First-principles data

| Crystal | Space group | measured | Theory | Cell volume per atom [Å^3/atom] |
|---|---|---|---|---|
| IrCoNiSi6 | Imm2, No. 44 | - | PBEsol | 13.5 |
| Ta3Ge5Si | C2 | - | PBE | 16.1 |
| In2MoO6 | P42/mnm | - | PBE | 12.7 |
| Ge2SiC | P3m1, No. 156 | - | LDA | 15.7 |
| Ge2SiN4 | R3m, No. 160 | - | vdW-DF-C09 | 9.7 |
| rocksalt ScN | - | volume 10.94 Å³/atom (diffraction) | PBEsol | 11.2 |
| MgZn2O3 | Ama2, No. 40 | - | PBE+D3(BJ) | 14.8 |
| ordered Ta0.5Nb0.5C | P-6m2, No. 187 | - | PBE | 13.2 |
| ordered Mg0.25Zn0.75O | P3m1, No. 156 | - | MACE-MPA-0 (machine-learned potential) | 12.3 |
| CdIn2Se2S2 | C2 | - | MACE-MPA-0+D3(BJ) (machine-learned potential) | 27.1 |
| cubic diamond (C) | - | volume 5.67 Å³/atom (293 K, diffraction) | PBE | 5.7 |
| ordered PbS0.5Te0.5 | P3m1, No. 156 | - | MACE-MPA-0 (machine-learned potential) | 32.5 |